{"compound": "CsCl-type PdIn", "method": "GW (G₀W₀@PBE)", "density of states within about 0.2 eV of the Fermi level [states/eV per atom]": 0.354, "mean Fermi velocity [10⁵ m/s]": 10.39}
{"compound": "BaCrO4", "space_group": "I41/a, tetragonal", "system": "uniaxial strain ∥ [100]: -0.5%", "observed": "unstrained BaCrO4 (Pnma): volume 15.38 Å³/atom (diffraction)", "method": "r²SCAN", "volume [Å³ per atom]": 15.7}
{"compound": "Pb5STe2Se2", "space_group": "Imm2", "method": "HSE06", "theoretical smallest direct gap [eV]": 0.775}
{"compound": "TaVSi2As2", "space_group": "P4mm, tetragonal", "system": "(110) biaxial strain, ε∥ = +3.6%, ε⊥ = 0", "method": "HSE06", "density of states within about 0.2 eV of the Fermi level [states/eV per atom]": 0.184, "energy relative to the unstrained cell [meV/atom]": 48.90, "mean in-plane stress, positive in tension [GPa]": 13.12}
{"compound": "Fe2P2N3Br3", "space_group": "P1, triclinic", "method": "evGW0@r2SCAN", "remark": "doubtful", "theoretical band gap [eV]": 0.61}
{"compound": "KAgCdS2", "space_group": "P2/c, monoclinic", "observed": "KAgCdS2 (alloy, P-3m1): band gap 1.92 eV (diffuse reflectance)", "method": "r2SCANh", "theoretical smallest direct gap [eV]": 3.392}
{"compound": "Hf2TiS6", "space_group": "P-31m, trigonal", "method": "rev-vdW-DF2", "shear modulus (Hill average) [GPa]": 28.43, "Young's modulus (Hill average) [GPa]": 68.95, "elastic constant C11 [GPa]": 145.4, "elastic constant C12 [GPa]": 28.70, "elastic constant C13 [GPa]": 9.07}
{"compound": "ZrVTi2Si4", "space_group": "Pmmm, orthorhombic", "method": "r2SCAN+rVV10", "remark": "doubtful: it includes the strain energy of another functional's geometry", "energy of formation [eV per atom]": -0.45}
{"compound": "Bi2Se2Te", "space_group": "Pm, monoclinic", "method": "LDA", "bulk modulus [GPa]": 42}
{"compound": "LaCoNb2O7Br", "space_group": "P4/mmm, tetragonal", "system": "biaxially strained by -0.75% in the (001) plane", "method": "PBEsol", "theoretical band gap [eV]": 0.00}
{"compound": "1T-TaTe2", "space_group": "P-3m1, trigonal", "method": "SCAN+rVV10", "energy of formation [eV per atom]": -0.28}
{"compound": "MoSn3Se8", "space_group": "P3m1, trigonal", "method": "MS1", "remark": "doubtful: the average over energy may be far from the value at the Fermi level itself, and can even change the other way", "density of states within about 0.4 eV of the Fermi level [states/eV per atom]": 0.252}